spinel ZnSc2S4 was studied in PBE+D3, where its lattice constant a equals 10.412 Å. In experiments on it, a = 10.483 Å (spinel).
Within r2SCAN+D4, CaMg2Bi2 (space group P-3m1) is found to have a volume of 29.8 Å³ per atom. In experiments on it, the volume is 29.76 Å³/atom (diffraction).